Simulation summary

We ran SevenNet-0 (machine-learned potential) on infinite-layer LaNiO₂ ((100) biaxial strain, ε = -2%) and found that its strain energy is 8.475 meV atom⁻¹ and its mean biaxial stress (tension positive) is -5.204 GPa.
When Ta3NbCo4Ge4 (space group P-43m) (-0.5% uniaxial strain along [110]) is calculated with r2SCAN+rVV10, the strain energy is 0.345 meV atom⁻¹ and the uniaxial stress σ (positive in tension) is -1.472 GPa.
When BeS (beryllium monosulfide) (space group No. 164) is calculated with LDA, the average volume per atom is 15.0 Å3/atom.
We ran PET-OMat-S (machine-learned potential) on ZnAl₂B₆ (space group No. 191) and found that its formation enthalpy is 0.07 eV per atom.
We ran HSE06 on SrZnAsH (space group No. 156) and found that its calculated bandgap energy is 2.05 eV.
When Ba₂GaO₃Cl (space group No. 129) is calculated with r²SCAN (remark: without LO-TO splitting), the highest optical phonon frequency at Γ is 604 cm^-1.
When stannite copper cadmium tin sulphide (space group No. 121) (+3.6% [100] uniaxial strain) is calculated with r²SCAN, the calculated direct band gap is 0.233 eV. In experiments on unstrained Cu2CdSnS4 (I-42m), the band gap is 1.41 eV.
We ran PET-OMAD-S+D3(BJ) (machine-learned potential) on Ba₂MgH₆ (space group No. 225) and found that its formation enthalpy is -0.53 eV per atom.
We ran HSE12s+SOC on Zr₃SnO₈ (space group No. 215) (remark: without LO-TO splitting) and found that its highest optical phonon frequency at Γ is 762 cm^-1.
We ran GGA-PBEsol on LaAuAl (space group No. 44) and found that its mean density of states in a window of roughly ±0.4 eV centred on EF is 0.660 states/eV per atom, its Hill shear modulus is 31.77 GPa, its Young's modulus (Voigt–Reuss–Hill average) is 83.94 GPa, its max. Γ phonon freq. (computed cell) is 277.8 cm^-1, its unscreened plasma energy averaged over polarisation directions is 3.097 eV and its ρ0λ averaged over transport directions is 20.70 10⁻¹⁶ Ω m².
We ran AM05 on Ti₄TaNbMo₆ (space group No. 8) (remark: doubtful: it includes the strain energy of another functional's geometry) and found that its ΔE_mix vs. Amm2 Ti₂NbMo₃ and Amm2 Ti₂TaMo₃ is 0.273 meV atom⁻¹.
We ran BEEF-vdW on CsIBr₂ (cesium dibromoiodate(I)) (space group No. 194) (remark: doubtful: it relaxed to a cell whose proportions differ from the given one's by over 8%) and found that its calculated direct band gap is 1.935 eV.
When Ta₂O₅ (ditantalum pentoxide) (space group No. 65) ((010) biaxial strain, ε = +2.4%) is calculated with r2SCAN+D3(BJ)-ATM, the average volume per atom is 14.2 Å3/atom. Experiment gives unstrained Ta2O5 (Pmmm) a volume of 12.73 Å³/atom (diffraction).
We ran LDA on Na₂Ga₂SeTe₃ (space group No. 5) and found that its formation enthalpy is -0.61 eV per atom.
We ran GGA-PBEsol on Sc₆AlN₇ (space group No. 71) and found that its formation enthalpy is -1.92 eV per atom.
We ran MS0 on ZrRuC (space group No. 189) and found that its mean density of states in a window of roughly ±0.2 eV centred on EF is 0.516 states/eV per atom.
We ran r²SCAN on NbCoRuSi2 (space group I-4m2) (on the lattice of NbCoNiSi2) (remark: without LO-TO splitting) and found that its highest optical phonon frequency at Γ is 598 cm^-1.
When Si₃C₂ (space group No. 8) ((001) in-plane biaxial strain of +1.6%, no out-of-plane cell relaxation) is calculated with PET-OMAD-S (machine-learned potential), the strain energy is 6.245 meV atom⁻¹ and the mean biaxial stress (tension positive) is 5.142 GPa.
When ThSi2-type YSi2 (space group I41/amd) (+3% biaxial strain in the (110) plane, other dimensions held) is calculated with HSE06, the frequency of the lowest Γ-point optical mode (negative values denote imaginary frequencies) is 86.29 cm^-1.
We ran GGA-PBEsol on Mg₂SnPbS₂Se₂ (space group No. 8) (+2% [001] uniaxial strain) and found that its calculated direct band gap is 1.027 eV.
When Ag₃PSe₄ (space group No. 31) is calculated with r²SCAN (remark: without LO-TO splitting), the highest optical phonon frequency at Γ is 418 cm^-1.
When MoFeCoPb (space group No. 216) (at the lattice parameters of CrFeCoPb) is calculated with PBEsol+SOC, the net spin moment is 0.73 Bohr magnetons per atom.
When InB₃As₄ (space group No. 160) (P = 10 GPa) is calculated with HSE12, the average volume per atom is 15.1 Å3/atom.
We ran HSE06 on LuPd₄In (space group No. 216) (at the lattice parameters of LuCu₄In) and found that its calculated bandgap energy is 0.00 eV.